Formula; Space group; System; Theory; Remark; Result; experiment
AlCsSiO4; Pnc2, No. 30; -; r2SCAN; doubtful: it includes the strain energy of another functional's geometry; energy relative to the Pna21 order 96.25 meV/atom; -
HfTiO4; Pmc21; +0.75% biaxial strain in the (100) plane; HSE06; -; computed band gap 4.33 eV; HfTiO4 (orthorhombic, Pbcn): optical gap = 3.42 eV (film, annealed, indirect allowed transition, XPS Hf:Ti 0.38:0.62, optical absorption)
mercury thiogallate; P1, No. 1; -; PBEsol; -; "density 5.069 g/cm³; lattice constant a 6.581 Å; lattice constant b 6.589 Å; lattice constant c 7.551 Å"; HgGa2S4 (I-4): density = 4.95 g/cm³ (direct experimental density, not x-ray)
Cu3Ti-type SnCu3; -; -1% uniaxial deformation along [001]; PBEsol; -; "lattice constant a 4.280 Å; lattice constant b 5.465 Å; lattice constant c 4.735 Å; density 9.277 g/cm³; mean distance to the nearest neighbour 2.604 Å; shortest distance from Sn to its first shell of neighbours 2.691 Å"; "SnCu3 (Pmmn): a = 4.32, b = 5.49, c = 4.74 Å (diffraction, on the paper's own axes); unstrained SnCu3 (orthorhombic Cu3Ti type, Pmmn): density = 8.9 g/cm³"
CuAu2Pd2Co; Pm, No. 6; +1% biaxial strain parallel to (001); PBE; -; magnetic moment 0.38 μB/atom; -
wurtzite CdTe; P63mc; -; Stillinger-Weber (force field); -; volume 34.0 Å³/atom; CdTe (F-43m): volume = 34.01 Å³/atom (diffraction)
WSeTe; P-6m2, No. 187; +1.5% biaxial strain parallel to (0001); PBE+D3(BJ); -; volume 22.5 Å³/atom; -
VBiBr6; -; 2D form, uniaxial strain of +1% parallel to the shortest primitive vector; HSE06; -; ionization potential 7.44 eV; -
Al4PAs3; R3m, No. 160; -; optB88-vdW; doubtful: it includes the strain energy of another functional's geometry; formation energy -0.64 eV/atom; -
WPdBa2O6; Fm-3m, No. 225; -; PBEsol; -; bulk modulus 150 GPa; -
In3P2As; P3m1, No. 156; +2% biaxial strain parallel to (0001); GFN1-xTB (tight binding); -; volume 27.8 Å³/atom; -
Al2PBi; R-3m, No. 166; lattice parameters set to Al2PSb values; revPBE+D3(BJ); -; lowest optical phonon at the zone centre (negative if imaginary) 119.6 cm⁻¹; -
Cd2SeTe; P3m1, No. 156; under 2 GPa; r2SCAN; -; volume 30.5 Å³/atom; -
spinel zinc thiochromite; Fd-3m, No. 227; -; LDA; -; largest spin moment on one atom 2.764 μB; -
CdCa5O6; Cm, No. 8; +1.5% uniaxial deformation along [100]; PBE; -; hole mass (harmonic mean over directions) 2.006 m_e; -
Bi2Cu3Ag3; Pmm2, No. 25; lattice parameters set to Ag3Cu3Sn2 values; LDA; -; computed band gap 0.00 eV; -
Ga2In2SSe3; -; 2D form, in-plane εxx = εyy = +0.75%; PBEsol; -; electron effective mass 0.19 m_e; -
HfSSe; P3m1, No. 156; +3% biaxial strain parallel to (0001); LDA; without LO-TO splitting; highest zone-center phonon 285 cm-1; -
ZnCdO2; P4/mmm; -; PBEsol; -; "lattice constant a 3.205 Å; lattice constant c 4.518 Å; density 7.505 g/cm³; mean distance to the nearest neighbour 2.259 Å; shortest distance from O to its first shell of neighbours 2.259 Å; longest distance from O to its first shell of neighbours 2.267 Å"; -
Cd3ZnSe4; P3m1; +3% shear strain between [11-20] and [1-100]; WC; -; "hole mass (harmonic mean over directions) 0.198 m_e; energy relative to the unstrained cell 1.009 meV/atom; shear stress 0.421 GPa"; -
NaMgGaO3; C2/c; -; r2SCAN+D3(BJ)-ATM; -; hole mass (harmonic mean over directions) 2.307 m_e; -
RuTaS4; P2_1/c, No. 14; under 15 GPa; r2SCAN; -; "lattice constant a 5.799 Å; lattice constant b 5.626 Å; lattice constant c 5.683 Å; density 7.349 g/cm³; mean distance to the nearest neighbour 2.318 Å; shortest distance from Ta to its first shell of neighbours 2.376 Å"; -
AlCo8Ta3; R3m, No. 160; -; PW91; doubtful: the result may have an error that comes from the set-up or the analysis; "spin polarisation near the Fermi level -11.60 %; largest spin moment on one atom 0.287 μB"; -
Mg2PBr; R3m; -3% biaxial strain in the (11-20) plane; PBE; -; "lattice constant c 20.78 Å; density 2.426 g/cm³; mean distance to the nearest neighbour 2.487 Å; shortest distance from Mg to its first shell of neighbours 2.381 Å; longest distance from Mg to its first shell of neighbours 2.481 Å; strain normal to the (11-20) plane 2.222 %"; -
Co5CuTe8; F-43m, No. 216; -; rSCAN; -; density of states within about 0.4 eV of the Fermi level 0.453 states/eV per atom; -
Sn6SSe3Te2; Pm; -; PBEsol; -; "density 6.247 g/cm³; mean distance to the nearest neighbour 2.929 Å; lattice constant a 7.404 Å; lattice constant b 4.263 Å; lattice constant c 10.41 Å; β of the conventional cell 90.19 °"; -
Al2Co; P-3m1; -; RPBE; -; "density of states within about 0.2 eV of the Fermi level 0.414 states/eV per atom; mean Fermi velocity 5.244 10⁵ m/s; elastic constant C11 281.7 GPa; elastic constant C12 111.9 GPa; elastic constant C13 40.59 GPa; elastic constant C33 251.8 GPa"; -
Zn4SbB3O10; Cm, No. 8; +1% uniaxial deformation along [100]; PBE; -; "lattice constant a 8.081 Å; lattice constant b 16.35 Å; lattice constant c 3.396 Å; density 4.420 g/cm³; mean distance to the nearest neighbour 1.587 Å; shortest distance from B to its first shell of neighbours 1.376 Å"; -
Janus SnSSe; -; +1% biaxial strain parallel to (0001); r2SCAN+D3(BJ); -; computed smallest direct gap 1.365 eV; -
HfSnS4; Cmmm, No. 65; -; PBE; -; density of states within about 0.2 eV of the Fermi level 0.064 states/eV per atom; -
Al3Ti3C5; P6_3/mmc, No. 194; -; PET-OMAD-S (machine-learned potential); -; formation energy -0.51 eV/atom; -
Mn4Al13Si4; F-43m; -; PBE; -; formation energy -0.22 eV/atom; -